DFT results

| Crystal | Space group | Theory | Remark | Result | expt. |
|---|---|---|---|---|---|
| CuZnAl intermetallic | Imm2 | r2SCAN meta-GGA | - | bare conduction-electron plasma energy E_p 7.52 eV; minimum unscreened ħω_p over polarizations 4.56 eV; lowest plasmon frequency 15.81 eV; −ε′/ε″ (633 nm) 0.84; α_s (opaque sample) 23 %; visible light transmission (VLT) through a 10 nm film 17 % | - |
| TbSb2O4Cl | P4/mmm | HSE06 hybrid DFT | 4f levels left out | calculated band-gap energy 1.69 eV | - |
| caledonite Pb5Cu2(CO3)(SO4)3(OH)6 | - | r2SCAN+U+rVV10 | - | volume per atom 12.1 A^3/atom | volume 12.39 Å³/atom (diffraction) |
| Sr2Cu4Ga3Ge (strontium copper gallium germanide) | P-4m2 | r2SCAN meta-GGA | - | bare conduction-electron plasma energy E_p 5.01 eV; minimum unscreened ħω_p over polarizations 2.77 eV; lowest plasmon frequency 12.89 eV; −ε′/ε″ (633 nm) 1.1; α_s (opaque sample) 30 %; visible light transmission (VLT) through a 10 nm film 34 % | - |
| Ca3VBr8 (calcium vanadium bromide) | R-3m | r2SCAN+U+rVV10 shifted to the HSE06 gap | - | direct absorption edge (α = 1 μm⁻¹) 5.07 eV; calculated blueshift of the absorption onset from the bandgap 0.90 eV; direct absorption edge (α = 10 μm⁻¹) 6.08 eV; 589 nm absorption coefficient due to k-conserving transitions 0.00 per μm; theoretical maximum power conversion efficiency of a 0.5 μm thick solar cell from direct absorption 0.0 % | - |
| Au(AsF6)F | P2_1/c | r2SCAN+rVV10 | - | ⟨V_Bader⟩(Au) 18.8 Å^3; ⟨V_Bader⟩(As) 5.1 Å^3; ⟨V_Bader⟩(F) 13.8 Å^3 | - |
| SrHg4F10 (strontium mercury fluoride) | I4/m | r2SCAN meta-GGA | - | hole effective mass in the ab plane 16 m0; hole mass parallel to the c-axis 12 m0 | - |
| Pt5GaP (platinum gallium phosphide) | P4/mmm | r2SCAN meta-GGA | - | ε_2 at 0.5 eV excluding the intraband (Drude) term 11; ε_2 at 0.75 eV excluding the intraband (Drude) term 17; ε_2 at 1 eV excluding the intraband (Drude) term 20; ε_2 at 1.25 eV excluding the intraband (Drude) term 36; ε_2 at 1.5 eV excluding the intraband (Drude) term 48; ε_2 at 2 eV excluding the intraband (Drude) term 34 | - |